Calculated properties

| Crystal | Symmetry | System | Functional | Result | lab value |
|---|---|---|---|---|---|
| AlB₂P₃ | #156 | - | DFT-PBE | lattice parameter a 3.415 Å; c lattice constant 8.644 Å; D_calc 2.692 g cm⁻³; mean nearest-neighbour (NN) spacing 2.034 Å; shortest bond length from Al to its first coordination sphere 2.242 Å; first-shell Al bond distance (max.) 2.387 Å | - |
| InGaSeTe | #160 | +1.2% biaxial strain in the (0001) plane | PBE+D3(BJ) | lattice parameter a 4.108 Å; c lattice constant 24.64 Å; D_calc 5.411 g cm⁻³; mean nearest-neighbour (NN) spacing 2.655 Å; shortest bond length from Ga to its first coordination sphere 2.624 Å; first-shell Ga bond distance (max.) 2.689 Å | - |
| Ta₂NbTiC₃ | #160 | at 10 GPa | DFT-PBEsol | lattice parameter a 3.068 Å; c lattice constant 29.72 Å; D_calc 11.08 g cm⁻³; mean nearest-neighbour (NN) spacing 2.146 Å; average distance from the Ti site to its 3 nearest neighbors 2.088 Å | - |
| MgCdZnO3 | P3m1 | +2% biaxial strain in the (11-20) plane | DFT-PBEsol | lattice parameter a 3.133 Å; c lattice constant 7.858 Å; D_calc 6.334 g cm⁻³; mean nearest-neighbour (NN) spacing 2.168 Å; shortest bond length from O to its first coordination sphere 2.125 Å; first-shell O bond distance (max.) 2.354 Å | - |
| V₂NbMoO₈ | #65 | - | DFT-PBEsol | lattice parameter a 6.583 Å; lattice parameter b 6.712 Å; c lattice constant 5.704 Å; D_calc 5.518 g cm⁻³; mean nearest-neighbour (NN) spacing 1.942 Å; shortest bond length from V to its first coordination sphere 1.930 Å | - |
| IrCo₂ | #156 | - | DFT-PBE | lattice parameter a 2.644 Å; c lattice constant 12.29 Å; D_calc 13.84 g cm⁻³; mean nearest-neighbour (NN) spacing 2.528 Å; shortest bond length from Co to its first coordination sphere 2.460 Å; first-shell Co bond distance (max.) 2.644 Å | - |
| MoReSn₂S₈ | #25 | +0.5% uniaxial strain along [001] | rev-vdW-DF2 | lattice parameter a 3.315 Å; lattice parameter b 11.94 Å; c lattice constant 6.298 Å; D_calc 5.168 g cm⁻³; mean nearest-neighbour (NN) spacing 2.445 Å; shortest bond length from Re to its first coordination sphere 2.388 Å | - |
| Ir₂Co₅Ni | #12 | +0.8% uniaxial strain along [100] | DFT-PBEsol | lattice parameter a 8.772 Å; lattice parameter b 5.111 Å; c lattice constant 4.353 Å; D_calc 13.29 g cm⁻³; mean nearest-neighbour (NN) spacing 2.519 Å; shortest bond length from Ir to its first coordination sphere 2.523 Å | - |
| CaZn₃O₄ | #38 | +2% biaxial strain in the (010) plane | DFT (r2SCAN) | lattice parameter a 3.449 Å; lattice parameter b 7.679 Å; c lattice constant 8.421 Å; D_calc 4.469 g cm⁻³; mean nearest-neighbour (NN) spacing 2.002 Å; shortest bond length from O to its first coordination sphere 1.952 Å | - |
| GaAlSb2 | Cm | -1.5% uniaxial strain along [010] | DFT (r2SCAN) | lattice parameter a 14.47 Å; lattice parameter b 4.295 Å; c lattice constant 12.38 Å; D_calc 4.874 g cm⁻³; mean nearest-neighbour (NN) spacing 2.654 Å; shortest bond length from Ga to its first coordination sphere 2.647 Å | - |
| Zn4InGaO7 | P63/mmc | -2.4% biaxial strain in the (0001) plane | DFT-PBE | lattice parameter a 3.245 Å; c lattice constant 33.97 Å; D_calc 5.983 g cm⁻³; mean nearest-neighbour (NN) spacing 1.987 Å; shortest bond length from O to its first coordination sphere 1.874 Å; first-shell O bond distance (max.) 2.191 Å | unstrained Zn4InGaO7 (P63/mmc): a = 3.285, c = 32.906 Å (single crystal, single-crystal XRD) |
| Ta₂NbCo₃Ge₃ | #46 | - | DFT-PBE | lattice parameter a 7.520 Å; lattice parameter b 10.89 Å; c lattice constant 6.277 Å | - |
| SnGeS3Se | Ima2 | +3% biaxial strain in the (001) plane | DFT (r2SCAN) | lattice parameter a 7.767 Å; lattice parameter b 10.52 Å; c lattice constant 6.968 Å; D_calc 4.277 g cm⁻³; mean nearest-neighbour (NN) spacing 2.492 Å; shortest bond length from Se to its first coordination sphere 2.610 Å | - |
| InSbTe₃ | - | nanosheet | DFT-PBEsol | lattice parameter a 4.240 Å; mean nearest-neighbour (NN) spacing 2.960 Å; vertical height h between the lowest and highest atoms 7.067 Å; shortest bond length from Sb to its first coordination sphere 2.976 Å; first-shell Sb bond distance (max.) 3.130 Å | - |
| 4H hexagonal Ag | - | - | DFT-PBEsol | lattice parameter a 2.872 Å; c lattice constant 9.335 Å; D_calc 10.75 g cm⁻³; mean nearest-neighbour (NN) spacing 2.863 Å; shortest bond length from Ag to its first coordination sphere 2.863 Å; first-shell Ag bond distance (max.) 2.872 Å | a = 2.886, c = 10 Å (diffraction); Ag (Fm-3m): density = 10.5 g/cm³ (bulk) |
| Ga | Cmce | +1.6% uniaxial strain along [010] | DFT-PBEsol | lattice parameter a 4.479 Å; lattice parameter b 7.769 Å; c lattice constant 4.502 Å; D_calc 5.913 g cm⁻³; mean nearest-neighbour (NN) spacing 2.514 Å; shortest bond length from Ga to its first coordination sphere 2.514 Å | Ga (Cmce): a = 4.523, b = 7.661, c = 4.524 Å (diffraction, on the paper's own axes); unstrained Ga (complex, Cmce): density = 5.91 g/cm³ (298 K) |
| HgCoF₅ | #14 | - | PBE+U | lattice parameter a 5.520 Å; lattice parameter b 10.27 Å; c lattice constant 7.713 Å; conventional unit cell angle β 109.1 degrees | - |
| PtNi₃Ge₂Si₂ | #6 | +2.4% biaxial strain in the (100) plane | DFT-PBEsol | lattice parameter a 5.189 Å; lattice parameter b 3.539 Å; c lattice constant 5.920 Å; D_calc 8.744 g cm⁻³; mean nearest-neighbour (NN) spacing 2.332 Å; shortest bond length from Ge to its first coordination sphere 2.386 Å | - |
| HgSiNP | P3m1 | +1.5% uniaxial strain along [11-20] | DFT-PBE | lattice parameter a 3.639 Å; c lattice constant 6.179 Å; D_calc 6.352 g cm⁻³; mean nearest-neighbour (NN) spacing 2.003 Å; shortest bond length from N to its first coordination sphere 1.678 Å; first-shell N bond distance (max.) 1.678 Å | - |
| TiMoN | #74 | -0.5% uniaxial strain along [010] | DFT-PBEsol | lattice parameter a 4.145 Å; lattice parameter b 4.232 Å; c lattice constant 8.052 Å; D_calc 7.423 g cm⁻³; mean nearest-neighbour (NN) spacing 2.024 Å; shortest bond length from N to its first coordination sphere 1.991 Å | - |
| LaAlO₃ | #140 | at 16 GPa | DFT-PBEsol | lattice parameter a 5.212 Å; c lattice constant 7.408 Å; D_calc 7.061 g cm⁻³; mean nearest-neighbour (NN) spacing 1.981 Å; average distance from the La site to its 8 nearest neighbors 2.554 Å | LaAlO3 (perovskite, R-3c) at ambient pressure: density = 6.532 g/cm³ (from unit-cell volume) |
| NaLiTa₂O₆ | #65 | - | DFT-PBE | lattice parameter a 7.737 Å; lattice parameter b 7.776 Å; c lattice constant 3.970 Å; D_calc 6.782 g cm⁻³; mean nearest-neighbour (NN) spacing 2.086 Å | - |
| MgGeO₂ | #12 | - | rev-vdW-DF2 | lattice parameter a 4.325 Å; lattice parameter b 4.233 Å; c lattice constant 10.66 Å; D_calc 4.388 g cm⁻³; mean nearest-neighbour (NN) spacing 2.043 Å; conventional unit cell angle β 91.88 degrees | - |
| WMoN₂ | #12 | +2.4% uniaxial strain along [010] | DFT-PBEsol | lattice parameter a 12.34 Å; lattice parameter b 2.898 Å; c lattice constant 7.475 Å; D_calc 12.77 g cm⁻³; mean nearest-neighbour (NN) spacing 2.163 Å; shortest bond length from W to its first coordination sphere 2.156 Å | - |
| BiSb₃Se₂Te₄ | #160 | - | PBE+D3(BJ) | lattice parameter a 4.216 Å; c lattice constant 58.83 Å; D_calc 6.837 g cm⁻³; mean nearest-neighbour (NN) spacing 3.002 Å; shortest bond length from Bi to its first coordination sphere 3.040 Å; first-shell Bi bond distance (max.) 3.068 Å | - |
| In₄AlN₅ | #12 | - | DFT-PBEsol | lattice parameter a 10.68 Å; lattice parameter b 3.205 Å; c lattice constant 7.899 Å; D_calc 7.855 g cm⁻³; mean nearest-neighbour (NN) spacing 2.206 Å; conventional unit cell angle β 119.5 degrees | - |
| 3R-InSe | - | +1% uniaxial strain along [0001] | PBE+D3(BJ) | lattice parameter a 4.031 Å; c lattice constant 25.15 Å; D_calc 5.454 g cm⁻³; mean nearest-neighbour (NN) spacing 2.661 Å; shortest bond length from Se to its first coordination sphere 2.660 Å; first-shell Se bond distance (max.) 2.661 Å | unstrained InSe (gamma polytype, rhombohedral, R3m): a = 4.002, c = 24.961 Å (X-ray diffraction); unstrained InSe (rhombohedral, R3m): density = 5.53 g/cm³ |
| SnSiO₄ | #20 | - | DFT-PBE | lattice parameter a 7.442 Å; lattice parameter b 7.450 Å; c lattice constant 7.577 Å; D_calc 3.333 g cm⁻³; mean nearest-neighbour (NN) spacing 1.692 Å | - |
| Ta₃VO₁₀ | #6 | +1.2% biaxial strain in the (001) plane | DFT (LDA) | lattice parameter a 3.894 Å; lattice parameter b 3.798 Å; c lattice constant 12.47 Å; D_calc 6.786 g cm⁻³; mean nearest-neighbour (NN) spacing 1.836 Å; shortest bond length from Ta to its first coordination sphere 1.832 Å | - |
| B2 MgAu | #221 | at 8 GPa | DFT-PBEsol | lattice parameter a 3.180 Å; D_calc 11.43 g cm⁻³; mean nearest-neighbour (NN) spacing 2.754 Å; shortest bond length from Mg to its first coordination sphere 2.754 Å; first-shell Mg bond distance (max.) 2.754 Å; change in cell volume -6.926 % | MgAu (CsCl type (B2), Pm-3m) at ambient pressure: a = 3.266 Å |
| CdGeAs4P2 | P-6m2 | at 12 GPa | DFT-PBEsol | lattice parameter a 3.461 Å; c lattice constant 12.86 Å; D_calc 6.804 g cm⁻³; mean nearest-neighbour (NN) spacing 2.511 Å; shortest bond length from Ge to its first coordination sphere 2.598 Å; first-shell Ge bond distance (max.) 2.598 Å | - |
| FeNbS₄ | #187 | - | rVV10 | lattice parameter a 3.303 Å; c lattice constant 11.70 Å; D_calc 4.160 g cm⁻³; mean nearest-neighbour (NN) spacing 2.406 Å | - |